TlHgCl3 [Pnma], on the r2SCAN+rVV10 structure by G0W0@PBE → calculated electronic band gap 4.03 eV; vs experimental value: band gap = 2.74 eV (single crystal, 292 K, optical absorption edge)
pyrite-type RuS2 [Pa-3] by r²SCAN+D4 → volume 14.8 Å³ per atom; vs experimental value: volume = 14.72 Å³/atom (diffraction)